DFT results

formula	symmetry	case	method	calculated band gap [eV]	experiment
LaAuSe2	Pnnm	-3% biaxial strain in the (010) plane	HSE	2.11	-
Na2GeClBr3	Immm	-	HSE	1.67	-
Ca2AgMg	Amm2	-	HSE	0.00	-
HfAlB4	P6/mmm	1 + 1 superlattice	r²SCAN	0.00	-
YMgLaAg	F-43m	-	N12-SX	0.00	-
Hf2TaCN	R3m	lattice parameters set to Hf2ZrCN values	vdW-DF-cx	0.00	-
Cs2LaBiS4	P2/m	lattice parameters set to Cs2LaBiSe4 values	TPSSh	2.44	-
BaPdGe3	I4mm	ε_[110] = -3%, uniaxial	HSE	0.00	-
AgHg2ScSe4	I-42m	-	HSE	1.49	-
LaIr2B2N	I4/mmm	ε_[001] = +1.6%, uniaxial	HSE	0.00	-
B1 PbSe	-	biaxial ε∥ = -1.2%, (110) plane	HSE	0.62	unstrained PbSe (cubic, Fm-3m): band gap = 0.27 eV (300 K)
CdZn7S4Se4	P3m1	-	GGA-PBEsol	0.78	-
Nb6PdGa	Pm-3	-	HSE03	0.00	-
MnSn	P6/mmm	-	HISS	0.00	-
Ti3Al	I4/mmm	lattice parameters set to Ti3In values	HSE	0.00	unstrained Ti3Al (P63/mmc): band gap = 0 eV (metallic, no gap)
AgSn	Cmcm	-	r²SCAN	0.00	-
BeZn4SSe4	R3m	-	HSE	2.73	-
SiP	R3m	-	GW (G0W0@r2SCAN)	0.99	SiP (Cmc21): band gap = 1.71 eV
Ba2NF	R-3m	+0.8% biaxial strain in the (0001) plane	HSE	1.86	-
AgPO3	C2/m	-	HISS+SOC	2.67	-
In4AlPAs4	Imm2	ε_[100] = +1%, uniaxial	HSE	0.92	-
Sr4SbPBr2	I-4m2	pressurized to 1 GPa	HSE	1.73	-
ordered In0.75Ga0.25N	P-4m2	-	r²SCAN	0.19	-
LiCd2AlSe4	I-4	-	DD-r2SCANH	3.23	-